First-principles data

anti-CdI2-type Ag₂F(101̄0), film thickness 5.1 Å by MACE-MPA-0 (machine-learned potential) => surface formation energy 0.5 J m-2
wurtzite GaSb(101̄0) [#186], film thickness 14.9 Å by DFT (r2SCAN) => average nearest-neighbor distance 2.632 Å, film thickness (nucleus to nucleus) 13.05 Å, shortest interatomic distance d_min 2.571 Å
fluorite-type LuH₂ by DFT (PBE) => average volume per atom 11 Å3/atom [measured: volume 10.62 Å³/atom (diffraction)]
orthorhombic MoSi₂ [#69], neutral vacant Mo site, (110) biaxial strain ε = +0.75%, 27-atom cell, Si-rich limit by DFT (PBE) => ΔEf 2.3 eV
hexagonal LiHg₃(0001) [#194], film thickness 7.2 Å by DFT (PBE) (remark: doubtful) => near-Fermi-level density of states (DOS, window half-width ≈ 0.2 eV) 0.597 states/eV per atom
orthorhombic Li₂TeO₄ [#63] by SevenNet-0 (machine-learned potential) => enthalpy of formation -1.5 eV per atom
orthorhombic WHfO₄ [#65] by DFT-LDA => near-Fermi-level density of states (DOS, window half-width ≈ 0.2 eV) 0.720 states/eV per atom
YScInN3 [Imm2] by r2SCAN+D3(BJ)-ATM => modulus of rigidity (Hill average) 112.7 GPa, Young's modulus (Voigt–Reuss–Hill average) 281.7 GPa, Voigt-Reuss-Hill Poisson ratio ν_VRH 0.250, polycrystalline P-wave velocity 7.338 km s⁻¹, transverse wave speed cT in a polycrystalline solid 4.239 km s⁻¹